Task: estimate the r²SCAN result for the Nb-Ir-Cu compound NbIrCu4 in F-43m.
Answer: ν_H 0.314, isotropic aggregate V_P 5.446 km/s, shear sound speed (polycrystalline) 2.838 km/s and Debye temperature from elastic wave velocities 405.9 K

Q: What does SG4 give for the Nb-Ni-Pt compound Nb6NiPt in Pm-3?
A: The ν_H is 0.313, the isotropic aggregate V_P is 5.684 km/s, the shear sound speed (polycrystalline) is 2.967 km/s and the Debye temperature from elastic wave velocities is 388.8 K.

Q: What does r²SCAN give for Cd3PbTe4 (cadmium lead telluride) in P-43m?
A: The ν_H is 0.447, the isotropic aggregate V_P is 2.689 km/s, the shear sound speed (polycrystalline) is 0.831 km/s and the Debye temperature from elastic wave velocities is 83.60 K.

Measurements on CuBr (F-43m) find a longitudinal speed of sound of 3.33 km/s (single crystal, low temperature, resonant Brillouin scattering) and a Debye temperature of 163 K (from elastic constants, from the elastic constants measured by Hanson et al.).
Q: What does LDA+U give for γ-CuBr?
A: The ν_H is 0.397, the isotropic aggregate V_P is 3.657 km/s, the shear sound speed (polycrystalline) is 1.514 km/s and the Debye temperature from elastic wave velocities is 183.1 K.

In experiments on ZnO (P63mc), the Poisson's ratio is 0.358 (single crystal), the longitudinal speed of sound is 6.37 km/s (303 K) and the transverse speed of sound is 2.73 km/s (303 K). In experiments on ZnO (wurtzite, P63mc), the Debye temperature is 416 K (extrapolated to 0 K).
Q: What does PBEsol give for B1 ZnO?
A: The ν_H is 0.336, the isotropic aggregate V_P is 6.371 km/s, the shear sound speed (polycrystalline) is 3.168 km/s and the Debye temperature from elastic wave velocities is 496.2 K.

Q: What does r²SCAN give for Cs2WBr6 in Fm-3m?
A: The ν_H is 0.278, the isotropic aggregate V_P is 2.058 km/s, the shear sound speed (polycrystalline) is 1.142 km/s and the Debye temperature from elastic wave velocities is 116.2 K.

Q: What does PBEsol give for the Nb-Ru-Al compound NbRu4Al in F-43m?
A: The ν_H is 0.404, the isotropic aggregate V_P is 5.779 km/s, the shear sound speed (polycrystalline) is 2.319 km/s and the Debye temperature from elastic wave velocities is 317.7 K.

Q: What does PBEsol give for VSi (vanadium silicide) in P213?
A: The ν_H is 0.294, the isotropic aggregate V_P is 7.863 km/s, the shear sound speed (polycrystalline) is 4.244 km/s and the Debye temperature from elastic wave velocities is 601.0 K.

Task: estimate the HSE06 result for the Mo-Zn compound Mo3Zn in Pm-3n.
Answer: ν_H 0.342, isotropic aggregate V_P 6.045 km/s, shear sound speed (polycrystalline) 2.961 km/s and Debye temperature from elastic wave velocities 403.0 K

Task: estimate the HISS result for the Pt-Ni-Al compound PtNi3Al4 in Im-3m.
Answer: ν_H 0.320, isotropic aggregate V_P 5.966 km/s, shear sound speed (polycrystalline) 3.073 km/s and Debye temperature from elastic wave velocities 442.4 K

Q: What does AM05 give for MgAlBr6 in Fm-3m?
A: The ν_H is 0.328, the isotropic aggregate V_P is 3.739 km/s, the shear sound speed (polycrystalline) is 1.890 km/s and the Debye temperature from elastic wave velocities is 195.6 K.

Task: estimate the HSE06 result for RbYbBr3 (rubidium ytterbium bromide) in Pm-3m.
Answer: ν_H 0.273, isotropic aggregate V_P 2.920 km/s, shear sound speed (polycrystalline) 1.632 km/s and Debye temperature from elastic wave velocities 163.4 K

Q: What does PBEsol give for KNbN2 (potassium niobium nitride) in Fd-3m?
A: The ν_H is 0.389, the isotropic aggregate V_P is 6.419 km/s, the shear sound speed (polycrystalline) is 2.733 km/s and the Debye temperature from elastic wave velocities is 332.2 K.

Task: estimate the PBEsol result for Sc6In2N (scandium indium nitride) in Fm-3m.
Answer: ν_H 0.226, isotropic aggregate V_P 5.648 km/s, shear sound speed (polycrystalline) 3.360 km/s and Debye temperature from elastic wave velocities 410.5 K

Task: estimate the WC result for Sr2AuSb (strontium gold antimonide) in Fm-3m.
Answer: ν_H 0.253, isotropic aggregate V_P 3.334 km/s, shear sound speed (polycrystalline) 1.917 km/s and Debye temperature from elastic wave velocities 205.4 K

Task: estimate the PBEsol result for Cu9NTe3 in Pm-3m.
Answer: ν_H 0.435, isotropic aggregate V_P 3.855 km/s, shear sound speed (polycrystalline) 1.307 km/s and Debye temperature from elastic wave velocities 178.1 K

Task: estimate the r²SCAN result for Co3RhAl4 in Im-3m.
Answer: ν_H 0.233, isotropic aggregate V_P 7.429 km/s, shear sound speed (polycrystalline) 4.381 km/s and Debye temperature from elastic wave velocities 634.8 K

Q: What does PBEsol give for cubic NiP2?
A: The ν_H is 0.241, the isotropic aggregate V_P is 7.718 km/s, the shear sound speed (polycrystalline) is 4.507 km/s and the Debye temperature from elastic wave velocities is 631.2 K.

As measured, Sn (Fd-3m) has a Debye temperature of 210 K (gray, calorimetric, low-temperature limit). As measured, Sn (I41/amd) has a Poisson's ratio of 0.33 (293 K, annealed), a Vickers hardness of 7 kgf/mm² (microhardness), a longitudinal speed of sound of 3.32 km/s (293 K, isotropic solid) and a transverse speed of sound of 1.67 km/s (298 K).
Q: What does r²SCAN give for alpha-Sn?
A: The ν_H is 0.252, the theoretical Vickers hardness (H_v, empirical model) is 3.825 GPa, the isotropic aggregate V_P is 3.704 km/s, the shear sound speed (polycrystalline) is 2.132 km/s and the Debye temperature from elastic wave velocities is 214.7 K.

Q: What does PBEsol+D3(BJ) give for the Nb-Os compound NbOs3 in Pm-3m?
A: The ν_H is 0.275, the isotropic aggregate V_P is 5.750 km/s, the shear sound speed (polycrystalline) is 3.203 km/s and the Debye temperature from elastic wave velocities is 436.6 K.

Q: What does r²SCAN give for SrAg5 in F-43m?
A: The ν_H is 0.403, the isotropic aggregate V_P is 3.280 km/s, the shear sound speed (polycrystalline) is 1.325 km/s and the Debye temperature from elastic wave velocities is 162.2 K.

Task: estimate the r²SCAN result for Rb2ScRuO6 in Fm-3m (on the lattice of K2ScRuO6).
Answer: ν_H 0.259, isotropic aggregate V_P 7.402 km/s, shear sound speed (polycrystalline) 4.220 km/s and Debye temperature from elastic wave velocities 599.3 K

Task: estimate the WC result for the Mg-Zr-Ir-Al compound MgZrIrAl in F-43m.
Answer: ν_H 0.314, isotropic aggregate V_P 5.242 km/s, shear sound speed (polycrystalline) 2.730 km/s and Debye temperature from elastic wave velocities 357.9 K

Task: estimate the PBEsol result for Al2SSeTe in P1 (P1 site ordering, fraction of unlike pairs = 62%) (remark: doubtful: it relaxed to a cell whose proportions differ from the given one's by over 8%).
Answer: ν_H 0.244, isotropic aggregate V_P 3.777 km/s, shear sound speed (polycrystalline) 2.198 km/s and Debye temperature from elastic wave velocities 245.4 K

Task: estimate the PBEsol result for TiRuRhB (titanium ruthenium rhodium boride) in F-43m.
Answer: ν_H 0.345, isotropic aggregate V_P 6.585 km/s, shear sound speed (polycrystalline) 3.202 km/s and Debye temperature from elastic wave velocities 469.3 K

Task: estimate the PBEsol result for the V-Mn-Fe-Ga compound VMnFeGa in F-43m.
Answer: ν_H 0.286, isotropic aggregate V_P 6.841 km/s, shear sound speed (polycrystalline) 3.747 km/s and Debye temperature from elastic wave velocities 551.2 K

Task: estimate the PBEsol result for the Nb-Co-Ni-Al compound NbCoNiAl in F-43m.
Answer: ν_H 0.389, isotropic aggregate V_P 5.920 km/s, shear sound speed (polycrystalline) 2.527 km/s and Debye temperature from elastic wave velocities 363.1 K

Task: estimate the LDA result for VS2 (vanadium sulfide) in Pa-3 (remark: doubtful).
Answer: ν_H 0.335, isotropic aggregate V_P 7.030 km/s, shear sound speed (polycrystalline) 3.501 km/s and Debye temperature from elastic wave velocities 469.1 K

Q: What does r²SCAN give for InCuSb in F-43m?
A: The ν_H is 0.412, the isotropic aggregate V_P is 3.481 km/s, the shear sound speed (polycrystalline) is 1.345 km/s and the Debye temperature from elastic wave velocities is 161.6 K.

Q: What does HSE12 give for the Zr-Cu-Zn compound ZrCu4Zn in F-43m?
A: The ν_H is 0.296, the isotropic aggregate V_P is 5.069 km/s, the shear sound speed (polycrystalline) is 2.728 km/s and the Debye temperature from elastic wave velocities is 377.1 K.

As measured, Ta (Im-3m) has a longitudinal speed of sound of 4.16 km/s (polycrystal) and a transverse speed of sound of 2090 m/s (isotropic, derived from tabulated elastic moduli). As measured, Ta (bcc, Im-3m) has a Poisson's ratio of 0.342. As measured, Ta (phase not stated) has a Debye temperature of 240 K (low-temperature limit, approximate).
Task: estimate the PBEsol result for A15 Ta.
Answer: ν_H 0.368, isotropic aggregate V_P 4.157 km/s, shear sound speed (polycrystalline) 1.899 km/s and Debye temperature from elastic wave velocities 242.6 K

Q: What does r²SCAN give for Au3Cu in Pm-3m?
A: The ν_H is 0.412, the isotropic aggregate V_P is 3.391 km/s, the shear sound speed (polycrystalline) is 1.308 km/s and the Debye temperature from elastic wave velocities is 174.8 K.